First-principles data

| Crystal | Symmetry | System | measured | Theory | Calculated E_gap [eV] |
|---|---|---|---|---|---|
| gamma-TaNO | - | ε_biax = -0.8% in the (001) plane | unstrained TaNO (C2/m): band gap = 2.03 eV (powder, optical) | GGA-PBEsol | 2.23 |
| tetragonal ZrCoNiSi2 | I-4m2, no. 119 | uniaxially strained by +2% along [001] | - | OFR2 | 0.00 |